Computed values

According to r2SCAN meta-GGA, magnesium nitride (P63/mmc) (-0.75% biaxial strain in the (0001) plane) has an energy difference ΔE with respect to the unstrained lattice of 1.318 meV/atom and an avg. in-plane stress (+ = tension) of -2.286 GPa.
According to r2SCAN meta-GGA, Rb2P5N (Fmmm) has a mean nearest-neighbor distance dNN(P) of 1.800 Å.
At the r2SCAN meta-GGA level, Si2GeSn (Fmm2) (+0.5% uniaxial strain along [001]) shows an a-axis lattice constant of 4.046 Å, a lattice constant b of 9.689 Å, a lattice parameter c of 10.39 Å, a crystal density of 4.038 g/cm3, a ⟨dNN⟩ of 2.449 Å and a minimum first-shell distance around Ge of 2.427 Å.
According to GGA-PBEsol, chalcopyrite silver aluminum sulfide (I-42d) (at 1.5 GPa) has a static εr of 8.2.
According to GGA-PBEsol, 15R-silicon carbide (at 20 GPa) has a mean atomic volume of 9.6 Å³/atom. Measurements on SiC (P3m1) at ambient pressure find a volume of 10.34 Å³/atom (diffraction).
At the WC level, Ca3Zn2Ga (P4/mmm) (-0.5% biaxial strain in the (100) plane) shows a calculated bandgap of 0.00 eV.
According to HSE06 hybrid DFT, TiMo2AlC2 MAX phase has a N(E) within ~0.4 eV of EF of 0.354 states/eV per atom.
According to PET-OMat-S (machine-learned potential), MgTl2SiTe4 (I-42m) (+3% uniaxial strain along [100], other dimensions held) has an energy difference ΔE with respect to the unstrained lattice of 2.515 meV/atom and a σ (uniaxial, tension positive) of 0.771 GPa.
According to PET-MAD-S 1.6 (machine-learned potential), 2H-germanium (+1.5% uniaxial strain along [1-100]) has an energy difference ΔE with respect to the unstrained lattice of 1.523 meV/atom and a σ (uniaxial, tension positive) of 1.446 GPa.
At the PET-OMAD-S (machine-learned potential) level, Be3ZnSe4 (P-43m) (at 8 GPa) shows a mean atomic volume of 16.6 Å³/atom.
At the SevenNet-l3i5 (machine-learned potential) level, cubic ceria (-4.5% biaxial strain in the (110) plane, other dimensions held) shows an energy difference ΔE with respect to the unstrained lattice of 74.77 meV/atom and an avg. in-plane stress (+ = tension) of -21.77 GPa.
At the r2SCAN meta-GGA level, CdHg2Te3 (Cmc21) shows a crystal density of 6.999 g/cm3, a ⟨dNN⟩ of 2.840 Å, an a-axis lattice constant of 13.91 Å, a lattice constant b of 8.031 Å, a lattice parameter c of 7.617 Å and an avg. distance from Cd to its 4 NNs of 2.840 Å.
According to HSE06 hybrid DFT, CaIn2SnO6 (R3) (at 6 GPa) has a wavenumber of the lowest-lying optical phonon at the Brillouin zone centre (negative if imaginary) of 140.9 cm^-1.
According to SG4, Y3RuAl3Si2 (P-62m) has a wavenumber of the lowest-lying optical phonon at the Brillouin zone centre (negative if imaginary) of 132.1 cm^-1.
According to DFT-LDA, MgGaP (P4/nmm) (remark: without LO-TO splitting) has a top zone-centre optical mode of 357 cm^-1.
At the r2SCAN+rVV10 level, Nb2FePtSn2 (I-42d) (+1.5% biaxial strain in the (100) plane) shows an energy difference ΔE with respect to the unstrained lattice of 7.663 meV/atom and an avg. in-plane stress (+ = tension) of 4.303 GPa.